tetragonal RhCrGeO6 in P4_2nm, No. 102 by r2SCAN+U → volume 9.8 Å³ per atom
spinel CdY2Se4 by r2SCAN+rVV10 → volume 28.5 Å³ per atom
cubic Y3KF10 by DFT-r2SCAN → volume 13.7 Å³ per atom; vs experiment: volume 13.77 Å³/atom (293 K, diffraction)
orthorhombic lutetium tantalum oxide Lu3TaO7 in C222_1, No. 20 by DFT-r2SCAN → volume 12.8 Å³ per atom
orthorhombic CrIn2SbO8 in Cmmm, No. 65 by r2SCAN+U → volume 11.7 Å³ per atom
LiNbO3-type TiZnO3 in R3c, No. 161 by DFT-r2SCAN → volume 10.3 Å³ per atom
hexagonal indium gallium sulfide InGaS3 in P6_1, No. 169 by DFT-r2SCAN → volume 23.9 Å³ per atom
HgP2 in Pna21 by DFT-r2SCAN → volume 23.1 Å³ per atom
tetragonal silver magnesium tin sulfide Ag2MgSnS4 in I-4, No. 82 by DFT-r2SCAN → volume 23.9 Å³ per atom
KSn2Cl5 in I4/mcm by r2SCAN+rVV10 → volume 26.9 Å³ per atom
tetragonal AlSbO4 in I4_1md, No. 109 by DFT-r2SCAN → volume 10.2 Å³ per atom
monoclinic calcium zinc cobalt oxide Ca3ZnCoO6 in C2/c, No. 15 by r2SCAN+U → volume 11.3 Å³ per atom
trigonal CrGdTeO6 in P-31c, No. 163 by r2SCAN+U → volume 12.6 Å³ per atom
orthorhombic barium neodymium nickel oxide BaNd2NiO5 in Immm, No. 71 by r2SCAN+U → volume 14.9 Å³ per atom; vs experiment: volume 14.70 Å³/atom (diffraction)
fluorite-type RaF2 by DFT-r2SCAN → volume 21.8 Å³ per atom; vs experiment: volume 21.65 Å³/atom (diffraction)
Rb3Cd2Cl7 in I4/mmm by r2SCAN+rVV10 → volume 29.4 Å³ per atom
orthorhombic CuGe2P3 in Imm2, No. 44 by DFT-r2SCAN → volume 19.1 Å³ per atom
monoclinic BeBaSiO4 in Cm, No. 8 by DFT-r2SCAN → volume 13.7 Å³ per atom
rhombohedral bismuth indium oxide BiInO3 in R3c, No. 161 by DFT-r2SCAN → volume 14.5 Å³ per atom; vs experiment: BiInO3 (Pna21): volume 13.99 Å³/atom (diffraction)
Ag5BiF8 in I-4m2 by DFT-r2SCAN → volume 14.8 Å³ per atom
tetragonal In2CdSiAs4 in I-42m, No. 121 by r2SCAN+rVV10 → volume 25.9 Å³ per atom
SrFe(PO4)F2 in P21/c by r2SCAN+U → volume 12.2 Å³ per atom; vs experiment: volume 12.12 Å³/atom (diffraction)
rhombohedral chromium vanadium molybdenum oxide CrVMo2O6 in R3, No. 146 by r2SCAN+U → volume 11.0 Å³ per atom
SnSe5 in C2/m by r2SCAN+rVV10 → volume 25.3 Å³ per atom